DFT results

With DFT (PBE), we obtain for ZrPtS4 in Imma an enthalpy of formation of -0.9 eV atom⁻¹.
With SevenNet-0 (machine-learned potential), we obtain for Mg2SiGeO6 in Cm a B_0 of 105 GPa.
Calculations on a neutral Si monovacancy (site 2 of 9) in CSi3 in Pm (supercell of 24 atoms, under carbon-rich conditions) with RPBE (remark: doubtful: it includes the strain energy of another functional's geometry) yield an E_form of 0.0 eV.
With r2SCAN+rVV10, we obtain for a 2D form of tetragonal AgI in P4/nmm (thickness of 3 layers) a VBM depth below vacuum of 5.8 eV.
Calculations on a 2D form of InSb3Te6 in Pm (1L nanosheet) with PBE+D3(BJ) yield a cleavage energy of 0.5 J/m2.
Calculations on the (100) surface of Li3PS2Se2 in P-421m (12.3 Å film) with r2SCAN meta-GGA (remark: doubtful: it includes the strain energy of another functional's geometry) yield a surface formation energy of 0.3 J/m2.
Calculations on an InN(110) slab in F-43m (7.1 Å thick film) with r2SCAN meta-GGA yield a mean NN distance of 2.109 Å, a film thickness (nucleus to nucleus) of 5.387 Å and a shortest interatomic distance of 2.066 Å.
Calculations on a NaNO2(010) slab in Imm2 (10.8 Å thick film) with DFT (PBE) yield an electron affinity of 4.3 eV.
With SCAN, we obtain for Si at the P position (site 4 of 5) in Ga4AlP5 in Cm (1 out of 15) (remark: doubtful: it includes the strain energy of another functional's geometry) a ΔE_sub of 2.7 eV.
Calculations on the (001) surface of α-cristobalite SiO2 in P41212 (5.3 Å film) with vdW-DF-cx yield an electron affinity of 4.8 eV. Measurements on SiO2 (phase not stated) find an electron affinity of 0.9 eV.
Calculations on InGa3N4 in Pm-3m with DFT (PBEsol) yield a calculated electronic band gap of 0.0 eV. In experiments on InGa3N4 (alloy, P63mc), the band gap is 2.55 eV (film, 105 nm, 295 K, optical transmission).
With r2SCAN meta-GGA, we obtain for neutral Gd on the Y site in GdYSb2 in R-3m (28-atom host supercell) an electronic density of states near the Fermi level (within about 0.4 eV) of 0.121 states/eV per atom, a spin polarization near the Fermi level of 12.80 %, a net spin magnetic moment per cell of 56.23 μB and a maximum local spin moment of 7.068 μB.
Calculations on a 2D form of GeSSe in P3m1 (1L nanosheet) with r2SCAN meta-GGA (remark: doubtful) yield an electron affinity of 5.9 eV.
With r2SCAN+D4, we obtain for the (11-20) surface of Na3I2Br in P-6m2 (4.3 Å film) a VBM depth below vacuum of 6.8 eV.
With RPBE, we obtain for a ZrO2(100) slab in P42/nmc (5.4 Å thick film) a VBM depth below vacuum of 4.3 eV.
With PET-OMAD-S (machine-learned potential), we obtain for P at the S position in tungstenite (WS2) in P63/mmc (1 out of 16) (remark: doubtful: it includes the strain energy of another functional's geometry) a ΔE_sub of 1.4 eV.
Calculations on the neutral O interstitial in B1 MgS (supercell of 32 atoms, under magnesium-rich conditions) with revTPSS (remark: doubtful: it includes the strain energy of another functional's geometry) yield an E_form of -0.6 eV.
With r2SCAN+rVV10, we obtain for the (100) surface of Pt2GeSi in Pmma (4.9 Å film) a vacuum work function of 5.0 eV.
With DFT (PBE), we obtain for a KTlBr2(11-20) slab in P-3m1 (4.5 Å thick film) an electron affinity of 2.0 eV.
Calculations on B27 FeB with DFT (PBE) yield an electronic density of states near the Fermi level (within about 0.2 eV) of 0.761 states/eV per atom, a spin polarization near the Fermi level of -63.37 % and a maximum local spin moment of 1.301 μB. Experiment gives it an ordered moment of 1.1 μB (for Fe, 4 K, magnetisation).
With DFT (PBE), we obtain for a MnNi2Ge2(001) slab in Cmcm (9.9 Å thick film) a surface formation energy of 0.8 J/m2.
Calculations on Ni2Cu3Al5 in P4/mmm with SevenNet-0 (machine-learned potential) (remark: doubtful: it relaxed to a cell whose proportions differ from the given one's by over 8%) yield a lowest optical phonon frequency at Γ (imaginary shown as negative) of 34.09 cm^-1.
With HSE06@PBE, we obtain for a cubic double perovskite Ba2YTaO6(110) slab (6.0 Å thick film) a VBM depth below vacuum of 6.1 eV.
With RPBE, we obtain for an IrTe2(010) slab in C2/m (4.0 Å thick film) (remark: doubtful: it includes the strain energy of another functional's geometry) a surface formation energy of 0.5 J/m2.